DFT results

[r²SCAN0] Sc2Sr3O5Cl2 (#139): volume = 16 Å^3/atom
[r²SCAN+rVV10] Sn2ThS4 (#122): volume = 23 Å^3/atom
[r²SCAN+rVV10] MnP9F2 (#164): volume = 19 Å^3/atom
[r²SCAN+U+rVV10] FeO(OH) (Cmc21): volume = 10 Å^3/atom; vs experiment: FeO(OH) (Pnma): volume = 8.55 Å³/atom (298 K, diffraction)
[PBE] BaB2O3F2 (#143): volume = 12 Å^3/atom
[r²SCAN+rVV10] CsNaHfCl6 (F-43m): volume = 31 Å^3/atom
[r2SCAN] K4CuO4 (Cm): volume = 18 Å^3/atom
[r²SCANh] InRhRb2H6 (#225): volume = 15 Å^3/atom
[r2SCAN] ScYS3 (#70): volume = 24 Å^3/atom
[HSE06+D3] NbNaSe2 (#194): volume = 19 Å^3/atom; vs experiment: volume = 20.10 Å³/atom (diffraction)
[PBE] CdP2 (I4122): volume = 23 Å^3/atom; vs experiment: CdP2 (Pna21): volume = 23.07 Å³/atom (diffraction)
[PBE] InBa2BSe5 (#26): volume = 31 Å^3/atom